[r²SCAN+U] KFeSi2O6 (C2): atomic volume = 16.2 Å³ per atom
[DFT (PBE)] TaVTe (P4/nmm, No. 129): atomic volume = 21.1 Å³ per atom
[r²SCAN+U] Ni2FeSbO6 (R3, No. 146): atomic volume = 10.5 Å³ per atom
[DFT (r2SCAN)] Zr6Co2Cu (I4/mcm), no spin: atomic volume = 18.4 Å³ per atom
[r²SCAN+U] BiNiReO6 (Pna21, No. 33): atomic volume = 12.1 Å³ per atom
[DFT (r2SCAN)] Cs2S2O7 (C2, No. 5): atomic volume = 20.9 Å³ per atom
[HSEsol] Tl2TeI2Br4 (I4/m, No. 87): atomic volume = 34.5 Å³ per atom
[DFT (r2SCAN)] Rb2AgRhCl6 (Fm-3m): atomic volume = 25.4 Å³ per atom
[r²SCAN0] PbCl2-type BaF2: atomic volume = 17.7 Å³ per atom [experiment: BaF2 (Fm-3m): volume = 19.86 Å³/atom (diffraction)]
[DFT (r2SCAN)] Li2Cu2ThS4 (R-3m, No. 166): atomic volume = 19.2 Å³ per atom
[r²SCAN+U] Ce2U5O13 (C2, No. 5): atomic volume = 14.8 Å³ per atom
[r²SCAN+U] K2MnCrO4 (Pc, No. 7): atomic volume = 16.3 Å³ per atom
[DFT (r2SCAN)] HfOSe (P4/nmm, No. 129): atomic volume = 17.5 Å³ per atom
[DFT (r2SCAN)] CsRb4AuSn4 (I-4, No. 82): atomic volume = 45.0 Å³ per atom
[DFT (r2SCAN)] Na2CoO3 (Cmcm, No. 63): atomic volume = 11.9 Å³ per atom
[DFT (r2SCAN)] Th2CoAuPb2 (I-42d, No. 122): atomic volume = 26.0 Å³ per atom